Calculated properties

Compound & Symmetry & System & Theory & Volume [Å³/atom] & lab value \\
\hline
NaNCO & R3m & +1.2% biaxial strain in the (0001) plane & r²SCAN & 14.1 & unstrained NaNCO (R3m): volume = 13.93 Å³/atom (diffraction) \\